crystal  symmetry  case  observed  method  remark  result
Sc3CoRh2Pt6  C2/m, no. 12  -  -  BEEF-vdW  -  net spin moment 0.18 μB per atom
CsRbOsCl4Br2  I-4m2, no. 119  -  -  DFT (PBEsol)  -  transverse acoustic velocity vT in polycrystalline form 1.216 km/s; Debye temperature (elastic) 130.8 K
ordered Si0.5Sn0.5  I-4, no. 82  -  -  PET-OMAD-S (machine-learned potential)  -  volume per atom 26.5 Å³ per atom
Cd3SeTe2  C222, no. 21  -  -  PET-OMAD-S (machine-learned potential)  -  bulk modulus B 49 GPa
Sr4Al5Ga  Amm2  -  -  DFT (PBEsol)  -  bulk modulus B 37 GPa
HgGaCl4  P-1  -  -  HSE06+D3  -  calculated VBM–CBM gap 3.95 eV
BaAu2SiSe4  I222, no. 23  -  -  LAK  -  effective mass of electrons 0.29 m_e
BiSbOS2  P4/nmm, no. 129  -  -  BEEF-vdW  -  formation energy from the elements -0.70 eV atom⁻¹
Hf2Zr4RuSn2  Amm2, no. 38  -  -  WC  doubtful: it includes the strain energy of another functional's geometry  formation energy from the elements -0.44 eV atom⁻¹
CoAg3C6N6  P-31m, no. 162  -  -  HSE06 hybrid DFT  -  calculated minimum direct band gap 4.934 eV
Na5HF4  C2/m, no. 12  (010) plane strained biaxially by -0.5%  -  HSE06 hybrid DFT  -  cell length a 10.90 Å; b lattice parameter 3.312 Å; unit-cell edge length c 8.048 Å; density 2.522 g cm⁻³; mean nearest-neighbour distance 2.313 Å; shortest bond length from Na to its first coordination sphere 2.305 Å
Nb2MnFeIr2Al2  P-4m2, no. 115  (001) plane strained biaxially by +0.75%  -  HISS  doubtful: the cells may be in different spin or electronic states, so their differences needn't come from the stated change  calculated VBM–CBM gap 0.00 eV
SrPbPBr  Pmm2  -  -  rVV10  -  cell length a 4.249 Å; b lattice parameter 4.957 Å; unit-cell edge length c 7.843 Å; density 4.078 g cm⁻³; mean nearest-neighbour distance 2.852 Å
Hf2Zr2S5Te3  Pm, no. 6  -1.2% uniaxial deformation along [001]  -  rev-vdW-DF2  -  calculated VBM–CBM gap 0.00 eV
pyrochlore Lu2V2O7  -  ↑↓↑↓ spin stacking of (001) planes  Lu2V2O7 (Fd-3m): ordered moment 0.95 μB (powder, for V, 5 K, SQUID saturation moment per V)  r2SCAN-L  -  largest atomic spin magnetic moment 0.922 μB; total energy referenced to the ferromagnetically initialised calculation 14.59 meV per V atom
CdGeO3  R-3c, no. 167  pressure: 5 GPa  CdGeO3 (C2/c) at ambient pressure: volume 13.41 Å³/atom (diffraction)  rSCAN  -  volume per atom 10.2 Å³ per atom